First-principles data

Compound & Symmetry & Case & Method & Remark & Result & experiment \\
\hline
Ge4SSe2Te & Pm & (001)-plane biaxial strain: +2% & HSE06@PBE & - & theoretical smallest direct gap 1.284 eV & - \\
AgBiO3 & R-3 & +3.6% uniaxial strain along [0001], other dimensions held & DFT-r2SCAN & - & theoretical band gap 0.00 eV & unstrained AgBiO3 (R-3): band gap = 0.87 eV (powder, UV-vis spectra) \\
2H-Se2W & - & under an applied pressure of 3 GPa & PBE+D3(BJ) & - & change in volume -4.659 % & - \\
As3CuMg4 & P-6m2 & - & DFT-PBEsol & - & density of states within about 0.2 eV of the Fermi level 0.172 states/eV per atom & - \\
GeSbScTe4 & - & 2D form & DFT (LDA) & doubtful & electron affinity 4.65 eV & - \\
Al2GaN3 & Cm & -3.6% strain along [100], no Poisson relaxation & DFT-PBE & - & electron effective mass 0.28 electron masses & - \\
La3Mg & Pm-3m & - & DFT-r2SCAN & - & Poisson's ratio (Hill average) 0.231; longitudinal speed of sound in a polycrystal 3.234 km/s; transverse speed of sound in a polycrystal 1.913 km/s; elastic Debye temperature 194.9 K & - \\
Al4O8SnZn & C2/m & - & DFT-PBEsol & - & electron effective mass 0.60 electron masses & - \\
Ti4CN3 & Cmmm & -2% biaxial strain in the (001) plane & DFT-r2SCAN & - & lattice constant a 5.913 Å; lattice constant b 8.355 Å; lattice constant c 3.046 Å; density 5.419 g/cm³; mean distance to the nearest neighbour 2.086 Å; shortest distance from Ti to its first shell of neighbours 2.076 Å & - \\
Br4CrFe & Cm & - & rev-vdW-DF2 & - & formation energy -0.71 eV per atom & - \\
CsCl-type MnZn & - & +1.6% biaxial (001) strain at constant perpendicular cell length & MACE-MPA-0 (machine-learned potential) & - & highest zone-centre vibration of the computed cell 208.9 cm⁻¹; energy relative to the unstrained cell 4.338 meV/atom; mean in-plane stress, positive in tension 3.049 GPa & - \\
defect chalcopyrite CdIn2Te4 & I-4 & on the lattice of CdGa2Te4 & optB88-vdW & - & theoretical band gap 0.80 eV & unstrained CdIn2Te4 (I-4): band gap = 1.15 eV (293 K, indirect, unpolarized, optical absorption) \\
O3Pr2 & P-3m1 & - & LAK & - & magnetic moment 0.80 μB per atom & - \\
In3GaN4 & Cm & -2.4% biaxial strain in the (100) plane & DFT-PBEsol & - & lattice constant a 12.77 Å; lattice constant b 3.360 Å; lattice constant c 5.837 Å; density 6.995 g/cm³; mean distance to the nearest neighbour 2.030 Å; shortest distance from Ga to its first shell of neighbours 1.950 Å & - \\
PtSe4Sn & P2/m & +1% biaxial (100) strain at constant perpendicular cell length & r2SCAN+D3(BJ) & - & energy relative to the unstrained cell 2.515 meV/atom; mean in-plane stress, positive in tension 1.724 GPa & - \\
Fe2CoPd3Ni2 & Pmmm & - & AM05 & - & density of states within about 0.2 eV of the Fermi level 0.591 states/eV per atom; spin polarisation near the Fermi level -53.16 %; largest spin moment on one atom 2.970 μB & - \\
SiPb & P63/mmc & - & revPBE & - & density of states within about 0.2 eV of the Fermi level 0.561 states/eV per atom & - \\
C2SiZr & P3m1 & - & DFT-PBE & doubtful: it includes the strain energy of another functional's geometry & formation energy -0.07 eV per atom & - \\
Al3InO6 & Cm & - & DFT-PBEsol & - & theoretical smallest direct gap 3.399 eV & - \\
C2HfTa & Cm & (001)-plane biaxial strain: -3% & DFT-PBE & - & volume 11.3 Å³ per atom & - \\
AsIn6P5 & Cm & +2% uniaxial strain parallel to [001] & DFT-PBEsol & - & hole mass (harmonic mean over directions) 0.074 m_e; energy relative to the unstrained cell 2.540 meV/atom; uniaxial stress, positive in tension 1.726 GPa & - \\
ScCuMn2S4 & P4/mmm & - & PET-OMat-S (machine-learned potential) & - & volume 16.0 Å³ per atom & - \\
AgAl9IrRu & P4mm & - & DFT-PBEsol & - & volume 14.9 Å³ per atom & - \\
AlCdInO4 & Imma & (001)-plane biaxial strain: +1.2% & PET-OMat-S (machine-learned potential) & - & energy relative to the unstrained cell 1.668 meV/atom; mean in-plane stress, positive in tension 1.741 GPa & - \\
TaSn2S5Se & P3m1 & - & PBE+D3(BJ) & - & formation energy -0.65 eV per atom & - \\
Zn6S5Te & P3m1 & - & SevenNet-l3i5 (machine-learned potential) & - & lowest optical phonon at the zone centre (negative if imaginary) 26.06 cm⁻¹ & - \\
Al4CdO8Zn & F-43m & +3% uniaxial strain parallel to [110] & DFT (LDA) & - & electron effective mass 0.30 electron masses & - \\
Th3Al2 & P4/mbm & -1.5% biaxial strain in the (001) plane & PET-MAD-S 1.6 (machine-learned potential) & - & volume 27.7 Å³ per atom & - \\
6H-CSi & - & starting from the P63mc structure & DFT (LDA) & - & formation energy -0.26 eV per atom & formation enthalpy = -65.2 kJ/mol (6H, 298 K) \\
C4NbTa2Ti & Cm & (010)-plane biaxial strain: +3% & DFT-PBEsol & - & density of states within about 0.2 eV of the Fermi level 0.330 states/eV per atom; energy relative to the unstrained cell 37.81 meV/atom; mean in-plane stress, positive in tension 18.28 GPa & - \\
gray antimony (Sb) & - & (0001)-plane biaxial strain: +1.2% & DFT-PBEsol & doubtful: the k-mesh, or the interpolation on it, may be too coarse & density of states within about 0.2 eV of the Fermi level 0.081 states/eV per atom & - \\
Cl4PtRb2 & P4/mmm & - & revPBE & - & electron effective mass 1.26 electron masses & - \\